Computed values

Co$_{4}$CuLiO$_{8}$ (F-43m) by DFT-r2SCAN -> ΔH$_{f}$ -1.4 eV atom⁻¹
H$_{10}$Mg$_{3}$Sr$_{2}$ (C2/m) by DFT-r2SCAN -> magnetization M 0.0 μB per atom
Cl$_{3}$GeRb (P2$_{1}$/m) by r2SCAN+rVV10 -> ΔH$_{f}$ -1.6 eV atom⁻¹
F$_{7}$LaPb$_{2}$ (R-3m) by DFT-HSE06 -> calculated electronic band gap 5.8 eV
HgLuTe$_{3}$Tl (Cmcm) by DFT-HSE06 -> calculated minimum direct band gap 1.62 eV
O$_{3}$Y$_{2}$ (R-3c), compare: structure by RPBE -> RPBE equilibrium volume 15.15 A^3/atom, formation energy computed using the RPBE functional -3.359 eV atom⁻¹; vs measured: O3Y2 (C): formation enthalpy = -1905.3 kJ/mol (298 K); O3Y2 (Ia-3): volume = 15.07 Å³/atom (298 K, diffraction)
RbIO3 (R3m) by DFT-PBE -> mean atomic volume 20 A^3/atom; vs measured: RbIO3 (Pm-3m): volume = 18.47 Å³/atom (diffraction)
LiCa3N (Pm-3m) by r2SCAN+rVV10 -> ΔH$_{f}$ -0.5 eV atom⁻¹
F$_{11}$Ho$_{3}$Li$_{2}$ (P1) by DFT-HSE06 (remark: 4f levels left out) -> calculated electronic band gap 9.3 eV
AsLaORu (P4/nmm) by r2SCAN+rVV10 -> magnetization M 0.0 μB per atom
VClF2 (Cc) by r2SCAN+U -> bulk modulus B$_{0}$ 51 GPa
Ba$_{7}$Gd$_{2}$O$_{10}$ (R-3m) by DFT-r2SCAN -> ΔH$_{f}$ -3.0 eV atom⁻¹
Pb3O2S (I4/mmm) by DFT-HSE06 -> calculated minimum direct band gap 0.43 eV
F$_{6}$HgSr$_{2}$ (P-62m) by G₀W₀@r2SCAN (with r2SCAN's spin-orbit coupling added) -> calculated direct QP gap (G₀W₀+SOC) 6.54 eV, calculated G₀W₀+SOC gap difference E$_{g}$(direct) − E$_{g}$(fundamental) 0.23 eV
BaCuNaRb$_{7}$ (P-3m1) by DFT-r2SCAN -> ΔH$_{f}$ 0.0 eV atom⁻¹
beta-BiFeO$_{3}$ (Pnma) by DFT-HSE06 -> ΔH$_{f}$ -1.4 eV atom⁻¹
B$_{2}$Li$_{5}$Lu$_{2}$ (P-6m2) by DFT-PBE -> mass density 3.95 g/cm^3, energy above the lowest-energy combination of other phases 44 meV/atom, cohesive energy E$_{c}$ 3.39 eV atom⁻¹, DOS at E$_{F}$ 0.54 per eV per atom
Co$_{2}$SSe$_{3}$ (R-3) by DFT-r2SCAN -> bulk modulus B$_{0}$ 99 GPa
PdSSe (Pc) by DFT-HSE06 -> calculated minimum direct band gap 1.59 eV; vs measured: PdSSe (alloy, Pbca): band gap = 0.65 eV
Co$_{3}$Y$_{2}$ (Immm) by DFT-PBE -> ΔH$_{f}$ -0.2 eV atom⁻¹
EuF$_{6}$LaRb (P-6) by DFT-r2SCAN -> mean atomic volume 16 A^3/atom
Ba$_{2}$O$_{6}$TaTl (Fm-3m) by DD-r2SCANH with spin-orbit coupling -> DD-r²SCANH direct–fundamental gap difference E$_{g}$,dir − E$_{g}$ 0.35 eV
KS$_{2}$Sc (R-3m) by r2SCAN+rVV10 -> mean atomic volume 23 A^3/atom; vs measured: volume = 22.76 Å³/atom (292 K, diffraction)
Cl$_{3}$CoO$_{6}$ (P2$_{1}$/m) by r2SCAN+U -> magnetization M 0.0 μB per atom